Calculated properties

According to PBEsol, hexagonal ZrNbRuC in P-6m2 has a cell volume per atom of 14.3 Å³/atom.
According to vdW-DF2, InGa2Al3Sb2P4 in P1 (remark: doubtful: it includes the strain energy of another functional's geometry) has a ΔEf of -0.37 eV/atom.
At the PBEsol level, a neutral Cl vacancy (site 1 of 2) in LiAg2BiCl6 in R3 (30-atom cell) shows a cell spin magnetic moment of 1 Bohr magnetons and a largest atomic spin magnetic moment of 0.315 Bohr magnetons.
At the WC level, the tetragonal Nb4N5 (110) surface in I4/m (19.3 Å slab) (remark: doubtful: it includes the strain energy of another functional's geometry) shows a surface energy γ of 2.55 J/m^2.
According to HSE06, Li substituting for Cr in L12 CrPt3 in Pm-3m (1 in 8) has an electronic density of states near the Fermi level (within about 0.4 eV) of 0.752 states/eV per atom, a spin polarization near the Fermi level of 25.67 %, a cell spin magnetic moment of 22.8 Bohr magnetons and a largest atomic spin magnetic moment of 3.401 Bohr magnetons.
At the PBEsol level, hexagonal IrPd5 in P-6m2 shows an electronic density of states near the Fermi level (within about 0.4 eV) of 1.723 states/eV per atom.
At the HSE06 level, the orthorhombic Ti3FeN (110) surface in Cmcm (8.6 Å slab) (remark: doubtful: it includes the strain energy of another functional's geometry) shows a surface energy γ of 2.63 J/m^2.
At the vdW-DF2 level, neutral Ga on the Mg site (13-fold site) in hexagonal Mg6CuGa2 in P-62m (27-atom simulation cell, with respect to the elemental phases) (remark: doubtful: it includes the strain energy of another functional's geometry) shows an energy of formation of 0.33 eV.
According to HSE06, neutral Ga on the As site (site 3 of 3) in tetragonal Ga6PAs5 in P-4m2 (calculated in a cell of 24 atoms) has a calculated E_LUMO − E_HOMO of 0.000 eV.
According to AM05, orthorhombic Ba2Pt4Ga3Sb in C222 has an electronic density of states near the Fermi level (within about 0.4 eV) of 0.427 states/eV per atom.
At the PBEsol level, rhombohedral Ir4BiSb3Se4 in R3 shows a mh* (harmonic average over directions) of 0.367 m₀, a median photon energy of the optical transitions of 3.105 eV and a ΔH_mix relative to IrBiSe (P213) and IrSbSe (P213) of 4.348 meV/atom.
At the HISS+SOC level, the cubic VMo (110) surface in Pm-3m (12.9 Å slab) shows an electronic density of states near the Fermi level (within about 0.2 eV) of 0.581 states/eV per atom.
At the LDA level, a neutral interstitial C atom in cubic La6In2NO in Fm-3m (calculated in a cell of 40 atoms) shows an electronic density of states near the Fermi level (within about 0.4 eV) of 0.588 states/eV per atom.
At the WC level, brookite TiO2 (remark: doubtful: it includes the strain energy of another functional's geometry) shows a ΔEf of -3.23 eV/atom. In experiments on TiO2 (Pbca), the formation enthalpy is -941.8 kJ/mol (brookite, 298 K).
According to r²SCAN+SOC, Sr incorporated on the Y sublattice in C15 YCo2 (doped with 25% strontium) has an electronic density of states near the Fermi level (within about 0.4 eV) of 0.841 states/eV per atom, a cell spin magnetic moment of 8.637 Bohr magnetons, a largest atomic spin magnetic moment of 1.474 Bohr magnetons and a largest orbital moment magnitude on any atom of 0.085 Bohr magnetons.
At the r²SCAN+SOC level, F substituting for B in WB in C2/c (1 in 14) (remark: doubtful: it includes the strain energy of another functional's geometry) shows a substitution energy of 1.65 eV.
According to LDA, L12 Pt3Ag has an electronic density of states near the Fermi level (within about 0.2 eV) of 0.909 states/eV per atom.
At the HSE06 level, orthorhombic Sr2NiRu3Ge4 in C222 (remark: doubtful: the cell and its end members may not have kept one structure) shows a ΔH_mix relative to SrRu2Ge2 (I4/mmm) and SrNi2Ge2 (I4/mmm) of -7.249 meV/atom.
At the HSE06 level, the orthorhombic Mg2YPd (001) surface in Cmcm (12.4 Å slab) shows an electronic density of states near the Fermi level (within about 0.2 eV) of 0.393 states/eV per atom.
At the AM05 level, the monoclinic LaTiO3 (001) surface in C2/m (17.5 Å slab) shows a vacuum work function of 1.25 eV.
At the r2SCAN level, hexagonal Fe3Sn in P63/mmc shows an electronic density of states near the Fermi level (within about 0.2 eV) of 0.545 states/eV per atom, a spin polarization near the Fermi level of -28.52 % and a largest atomic spin magnetic moment of 2.609 Bohr magnetons. Experiment gives Fe3Sn (P63/mmc) an ordered moment of 2.2 μB (for Fe, saturation magnetisation).
According to PBEsol, hexagonal TiCo6Si6 in P6/mmm has an electronic density of states near the Fermi level (within about 0.4 eV) of 0.668 states/eV per atom, a spin polarization near the Fermi level of -1.44 %, a shear modulus (VRH average) of 143.9 GPa, an aggregate Young's modulus Y (VRH) of 355.5 GPa, a C11 of 396.4 GPa and a C12 of 103.2 GPa.
According to WC, the hexagonal Ba2TlPCl2 (11-20) surface in P-6m2 (4.4 Å slab) has a calculated lowest direct bandgap of 0.483 eV.
At the HISS level, the monoclinic Ba3IrO6 (010) surface in C2/m (6.0 Å slab) (remark: not the ground state) shows an ionization potential of 5.13 eV.
According to HSE06, the monoclinic BaTiO3 (001) surface in C2/m (6.0 Å slab) has a calculated Eg of 4.84 eV. When BaTiO3 (P4mm) is measured, the band gap is 3.3 eV (n-type).
According to MACE-MPA-0 (machine-learned potential), Ge incorporated on the O sublattice in alpha-Ga2O3 (1 in every 24 substituted) has a substitution energy of 8.10 eV.
At the BEEF-vdW level, orthorhombic Sc2Te3 in Immm (remark: doubtful: the gap is so narrow that the bands may be crossed or inverted) shows a calculated Eg of 0.13 eV.
At the SevenNet-0 (machine-learned potential) level, a neutral Sb vacancy (site 5 of 6) in rhombohedral In7AsSb6 in R3m (42-atom simulation cell, with respect to the elemental phases) shows an energy of formation of 1.42 eV.
At the MS0 level, a neutral In vacancy (next to 4 P) in orthorhombic In8P6AsSb in Amm2 (calculated in a cell of 32 atoms) shows a calculated width of the largest electronic gap close to EF of 0.701 eV and a calculated E_LUMO − E_HOMO of 0.000 eV.
At the r2SCAN level, the tetragonal CoPd2Al3 (110) surface in P4/mmm (8.2 Å slab) shows a net magnetic moment μ of 0.09 μB/atom.
According to MS-PBEl, neutral Al on the Ga site (site 4 of 4) in rhombohedral InGa4Al2As7 in R3m (42-atom simulation cell, with respect to the elemental phases) (remark: doubtful: it includes the strain energy of another functional's geometry) has an energy of formation of -0.42 eV.
At the HSE06 level, the (001) surface of In in P4132 (4.0 Å film) (remark: doubtful: it includes the strain energy of another functional's geometry) shows a surface energy γ of 0.43 J/m^2. Experimentally, In (phase not stated) has a mean surface energy of 0.674 J/m² (high temperature, printed temperature unit doubtful).